Calculations on MnRhTaO6 in P42nm with r²SCAN+U shifted to the HSE06 gap yield a refractive index at long wavelengths of 2.65, an electronic permittivity of 7.04, a refractive index at 589 nm of 2.93, a birefringence at long wavelengths of 0.109, a birefringence at 589 nm of 0.100 and an onset of direct absorption at 1 per μm of 2.43 eV.

With r²SCAN+rVV10 shifted to the HSE06 gap, we obtain for tetragonal Ba₄TiP₄ in P4₂/nmc a refractive index at long wavelengths of 2.87, an electronic permittivity of 8.24, a refractive index at 589 nm of 3.35, a birefringence at long wavelengths of 0.086, a birefringence at 589 nm of 0.532 and an onset of direct absorption at 1 per μm of 1.45 eV.

With r²SCAN shifted to the HSE06 gap, we obtain for monoclinic Tm₂Te₄O₁₁ in C2/c a refractive index at long wavelengths of 2.09, an electronic permittivity of 4.38, a refractive index at 589 nm of 2.15, a birefringence at long wavelengths of 0.238, a birefringence at 589 nm of 0.265 and a Abbe number of 27.

Calculations on monoclinic Na₃AlS₃ in P2₁/c with r²SCAN shifted to the HSE06 gap yield a refractive index at long wavelengths of 1.92, an electronic permittivity of 3.69, a refractive index at 589 nm of 1.98, a birefringence at long wavelengths of 0.035, a birefringence at 589 nm of 0.040 and a Abbe number of 23.

With r²SCAN+rVV10 shifted to the HSE06 gap, we obtain for orthorhombic Y₂PoSe₂ in Immm a refractive index at long wavelengths of 2.68, an electronic permittivity of 7.21, a refractive index at 589 nm of 3.12, a birefringence at long wavelengths of 0.278, a birefringence at 589 nm of 0.533 and an onset of direct absorption at 1 per μm of 2.33 eV.

With r²SCAN shifted to the HSE06 gap, we obtain for BaTiS3 in Pnma a refractive index at long wavelengths of 3.73, an electronic permittivity of 13.9, a refractive index at 589 nm of 3.87, a birefringence at long wavelengths of 0.022, a birefringence at 589 nm of 0.072 and an onset of direct absorption at 1 per μm of 0.83 eV. In the lab, BaTiS3 (P63/mmc) shows a refractive index of 2.61 (in the basal plane, polarised FTIR with ellipsometry). In the lab, BaTiS3 (phase not stated) shows a size of the birefringence of 0.76 (single crystal, largest value reported).

Calculations on orthorhombic AlCrO₂Cl₂ in Pmm2 with r²SCAN+U+rVV10 shifted to the HSE06 gap yield a refractive index at long wavelengths of 1.88, an electronic permittivity of 3.55, a refractive index at 589 nm of 1.92, a birefringence at long wavelengths of 0.097, a birefringence at 589 nm of 0.092 and a Abbe number of 31.

Calculations on orthorhombic Na₂V₃O₅(PO₄)₂ in Pccn with r²SCAN+U shifted to the HSE06 gap yield a refractive index at long wavelengths of 1.92, an electronic permittivity of 3.70, a refractive index at 589 nm of 2.09, a birefringence at long wavelengths of 0.204, a birefringence at 589 nm of 0.376 and an onset of direct absorption at 1 per μm of 2.55 eV.

With r²SCAN shifted to the HSE06 gap, we obtain for cubic SrReF₆ in Fm3̄m a refractive index at long wavelengths of 1.41, an electronic permittivity of 1.97, a refractive index at 589 nm of 1.41, a Abbe number of 65, an onset of direct absorption at 1 per μm of 4.27 eV and a theoretical onset above band gap of 0.17 eV.

With r²SCAN+rVV10 shifted to the HSE06 gap, we obtain for monoclinic Sr₄Te₃S in P2/c a refractive index at long wavelengths of 2.29, an electronic permittivity of 5.22, a refractive index at 589 nm of 2.44, a birefringence at long wavelengths of 0.004, a birefringence at 589 nm of 0.003 and an onset of direct absorption at 1 per μm of 3.17 eV.

With r²SCAN shifted to the HSE06 gap, we obtain for orthorhombic LaYGa₂O₆ in Pmc2₁ a refractive index at long wavelengths of 2.02, an electronic permittivity of 4.07, a refractive index at 589 nm of 2.05, a birefringence at long wavelengths of 0.019, a birefringence at 589 nm of 0.020 and a Abbe number of 46.

With r²SCAN+rVV10 shifted to the HSE06 gap, we obtain for Cs4GaBr7 in C2 a refractive index at long wavelengths of 1.72, an electronic permittivity of 2.95, a refractive index at 589 nm of 1.75, a birefringence at long wavelengths of 0.013, a birefringence at 589 nm of 0.015 and a Abbe number of 29.

Calculations on hexagonal CsBaSb in P6₃/mmc with r²SCAN+rVV10 shifted to the HSE06 gap yield a refractive index at long wavelengths of 2.89, an electronic permittivity of 8.37, a refractive index at 589 nm of 3.75, a birefringence at long wavelengths of 0.054, a birefringence at 589 nm of 0.039 and an onset of direct absorption at 1 per μm of 1.30 eV.

Calculations on orthorhombic SrLaAuSe₃ in Cmcm with r²SCAN+rVV10 shifted to the HSE06 gap yield a refractive index at long wavelengths of 2.69, an electronic permittivity of 7.26, a refractive index at 589 nm of 3.04, a birefringence at long wavelengths of 0.018, a birefringence at 589 nm of 0.071 and an onset of direct absorption at 1 per μm of 2.16 eV.

Calculations on SrCdF4 in I41/a with r²SCAN shifted to the HSE06 gap yield a refractive index at long wavelengths of 1.52, an electronic permittivity of 2.32, a refractive index at 589 nm of 1.53, a birefringence at long wavelengths of 0.001, a birefringence at 589 nm of 0.001 and a Abbe number of 81.

Calculations on orthorhombic Li₂SrAsH in Cmcm with r²SCAN shifted to the HSE06 gap yield a refractive index at long wavelengths of 2.56, an electronic permittivity of 6.54, a refractive index at 589 nm of 2.90, a birefringence at long wavelengths of 0.136, a birefringence at 589 nm of 0.210 and an onset of direct absorption at 1 per μm of 2.26 eV.

With r²SCAN shifted to the HSE06 gap, we obtain for cubic CrPSe in P2₁3 a refractive index at long wavelengths of 3.54, an electronic permittivity of 12.5, a refractive index at 589 nm of 4.54, an onset of direct absorption at 1 per μm of 2.10 eV, a theoretical onset above band gap of 0.26 eV and an onset of direct absorption at 10 per μm of 2.31 eV.

Calculations on CsLaBeSe3 in Cmcm with r²SCAN+rVV10 shifted to the HSE06 gap yield a refractive index at long wavelengths of 2.22, an electronic permittivity of 4.91, a refractive index at 589 nm of 2.33, a birefringence at long wavelengths of 0.124, a birefringence at 589 nm of 0.157 and a Abbe number of 13.

Calculations on Na2PbNiCl6 in R3 with r²SCAN+U+rVV10 shifted to the HSE06 gap yield a refractive index at long wavelengths of 1.86, an electronic permittivity of 3.44, a refractive index at 589 nm of 1.90, a birefringence at long wavelengths of 0.003, a birefringence at 589 nm of 0.001 and a Abbe number of 23.

With r²SCAN+rVV10 shifted to the HSE06 gap, we obtain for monoclinic C₈H₄MnO₄ in P2/c a refractive index at long wavelengths of 1.81, an electronic permittivity of 3.28, a refractive index at 589 nm of 1.86, a birefringence at long wavelengths of 0.352, a birefringence at 589 nm of 0.396 and a Abbe number of 20.

With r²SCAN+rVV10 shifted to the HSE06 gap, we obtain for rhombohedral Fr₂IBr in R3̄m a refractive index at long wavelengths of 1.69, an electronic permittivity of 2.87, a refractive index at 589 nm of 1.73, a birefringence at long wavelengths of 0.004, a birefringence at 589 nm of 0.004 and a Abbe number of 30.

With r²SCAN+U shifted to the HSE06 gap, we obtain for triclinic MgCrP₂O₇ in P1̄ a refractive index at long wavelengths of 1.65, an electronic permittivity of 2.72, a refractive index at 589 nm of 1.66, a birefringence at long wavelengths of 0.040, a birefringence at 589 nm of 0.042 and a Abbe number of 74.

Calculations on HgCdTe2 in Pmn21 with r²SCAN+rVV10 shifted to the HSE06 gap yield a refractive index at long wavelengths of 3.02, an electronic permittivity of 9.15, a refractive index at 589 nm of 3.21, a birefringence at long wavelengths of 0.036, a birefringence at 589 nm of 0.029 and an onset of direct absorption at 1 per μm of 0.79 eV.

Calculations on Ra2GdMoO6 in I4/mmm with r²SCAN+U shifted to the HSE06 gap yield a refractive index at long wavelengths of 2.22, an electronic permittivity of 4.93, a refractive index at 589 nm of 2.32, a birefringence at long wavelengths of 0.054, a birefringence at 589 nm of 0.049 and an onset of direct absorption at 1 per μm of 2.98 eV.

With r²SCAN shifted to the HSE06 gap + spin-orbit coupling, we obtain for rhombohedral CsTl₂AcBr₆ in R3 a refractive index at long wavelengths of 1.86, an electronic permittivity of 3.46, a refractive index at 589 nm of 1.92, a birefringence at long wavelengths of 0.026, a birefringence at 589 nm of 0.030 and a Abbe number of 19.

Calculations on Sr3Fe2O6 in R-3c with r²SCAN+U shifted to the HSE06 gap yield a refractive index at long wavelengths of 2.02, an electronic permittivity of 4.10, a refractive index at 589 nm of 2.10, a birefringence at long wavelengths of 0.158, a birefringence at 589 nm of 0.207 and an onset of direct absorption at 1 per μm of 3.26 eV.

Calculations on triclinic C₉H₁₁ClN₄ in P1̄ with r²SCAN+rVV10 shifted to the HSE06 gap yield a refractive index at long wavelengths of 1.77, an electronic permittivity of 3.14, a refractive index at 589 nm of 1.83, a birefringence at long wavelengths of 0.518, a birefringence at 589 nm of 0.612 and a Abbe number of 17.

Calculations on monoclinic La₂MnFeO₆ in C2/m with r²SCAN+U shifted to the HSE06 gap yield a refractive index at long wavelengths of 2.28, an electronic permittivity of 5.18, a refractive index at 589 nm of 2.39, a birefringence at long wavelengths of 0.107, a birefringence at 589 nm of 0.108 and an onset of direct absorption at 1 per μm of 2.69 eV.

With r²SCAN+rVV10 shifted to the HSE06 gap, we obtain for Na3PmCl6 in R3 a refractive index at long wavelengths of 1.65, an electronic permittivity of 2.72, a refractive index at 589 nm of 1.67, a birefringence at long wavelengths of 0.005, a birefringence at 589 nm of 0.005 and a Abbe number of 42.

Calculations on rhombohedral Tl₄YNp₃S₈ in R3̄m with r²SCAN+rVV10 shifted to the HSE06 gap yield a refractive index at long wavelengths of 2.77, an electronic permittivity of 7.65, a refractive index at 589 nm of 3.43, a birefringence at long wavelengths of 0.221, a birefringence at 589 nm of 0.844 and an onset of direct absorption at 1 per μm of 1.67 eV.

Calculations on orthorhombic HgZnTe₂ in Pna2₁ with r²SCAN shifted to the HSE06 gap + spin-orbit coupling yield a refractive index at long wavelengths of 3.05, an electronic permittivity of 9.33, a refractive index at 589 nm of 3.35, a birefringence at long wavelengths of 0.043, a birefringence at 589 nm of 0.066 and an onset of direct absorption at 1 per μm of 0.83 eV.

With r²SCAN+U+rVV10 shifted to the HSE06 gap, we obtain for CsTlMnCl4 in P21/m a refractive index at long wavelengths of 1.80, an electronic permittivity of 3.26, a refractive index at 589 nm of 1.84, a birefringence at long wavelengths of 0.045, a birefringence at 589 nm of 0.050 and a Abbe number of 30.